| crystal | symmetry | measured | theory | remark | result |
|---|---|---|---|---|---|
| CaZnBeN2 | P3m1 | - | r²SCAN | - | mean atomic volume 11 Å³/atom |
| AgCd2TaF6 | P-31m | - | r2SCAN+rVV10 | - | mean atomic volume 15 Å³/atom |
| LiTi2Ru3 | P-3m1 | - | r²SCAN | - | mean atomic volume 14 Å³/atom |
| PbLuCuSe2S | Pnma | - | r²SCAN | - | static εr 20 |
| CuZn2AlS4 | I-4 | - | r²SCAN | - | mh* along the heaviest direction 1.825 mₑ; energy separation to the next band at the valence band maximum 0.00 eV |
| Sr2AgBiSe4 | Cmmm | - | r²SCAN | - | electronic part of the relative permittivity (εel) 9.95 |
| Zn2SiO4 | I-42m | - | a calculation of effective masses (r2SCAN on HSE06's structure, without spin-orbit coupling) | - | mh* along the lightest direction 1.71 mₑ; mh* along the heaviest direction 2.35 mₑ; energy separation to the next band at the valence band maximum 0.57 eV; minimum interband spacing to the next-higher band over near-edge electron states 4.17 eV; minimum splitting between the top two valence bands near the VBM 0.27 eV |
| Ba3Mn2Cd4Sb6 | P-3m1 | - | r2SCAN+rVV10 | - | conduction-band effective mass 0.14 mₑ |
| TlCu3Se2 | C2/m | - | HSE06 | - | computed direct band gap 0.92 eV |
| Cs2PdAuI5 | Pmm2 | - | r2SCAN+rVV10 | - | net spin moment 0.0 Bohr magnetons per atom |
| ScVSi | P4/nmm | - | r²SCAN | the magnetic order is undecided | net spin moment 0.2 Bohr magnetons per atom |
| SrLaNi3As3O | P4/nmm | - | PBEsol | - | enthalpy of formation -1.2 eV per atom |
| PbGa2S4 | I-4 | - | r²SCAN | - | enthalpy of formation -0.8 eV per atom |
| Li2CuAl | P42/mmc | - | r2SCAN+rVV10 | - | net spin moment 0.0 Bohr magnetons per atom |
| Rb3CuS2 | R-3c | - | r2SCAN+rVV10 | - | mean atomic volume 34 Å³/atom |
| Tc2Pd4N | P3m1 | - | r²SCAN | - | net spin moment 0.0 Bohr magnetons per atom |
| PbSnI4 | Pmc21 | - | rev-vdW-DF2 | - | computed energy band gap 1.9 eV |
| CaZn2 | Imma | - | r2SCAN+rVV10 | - | transport spin polarization (negative if minority spins dominate) 0.0 %; rms group velocity of electrons at the Fermi energy 6.13 10⁵ m/s; min. plasma freq. over all directions 4.20 eV; ρ0λ 15.2 10⁻¹⁶ Ω m²; resistivity times electron mean free path along the axis where the product is smallest 14.0 10⁻¹⁶ Ω m²; ρλ figure of merit along the least favorable axis 16.8 10⁻¹⁶ Ω m² |
| rhombohedral graphitic C3N4 | R3m | - | r2SCAN+rVV10 with independent particles and HSE06's gap, at long wavelengths | - | Δn(ω→0) in the IPA 0.705; n(0) (IPA) 2.12 |
| hexagonal HfB2 | - | volume 9.90 Å³/atom (diffraction) | r²SCAN | - | mean atomic volume 10 Å³/atom |
| hexagonal Rb2GeF6 | P63mc | - | r²SCAN | - | static εr 6 |
| Sc3PtCd5 | P-6 | - | PBEsol | - | mass density 8.17 g/cm3; DOS(EF) 0.55 per eV per atom |
| ErSc3O6 | Ibca | - | r²SCAN | - | electronic part of the relative permittivity (εel) 4.13; lowest Γ-point optical vibrational wavenumber 107 cm^-1; top of the phonon spectrum at Γ with the LO–TO correction applied 700 cm^-1; mean wavenumber of the polar vibrational modes 317 cm^-1 |
| Pr4Sc3Rh5O18 | P21 | - | r2SCAN, of the electrons alone, at long wavelengths | - | index of refraction (n) 2.779; birefringence magnitude 0.192 |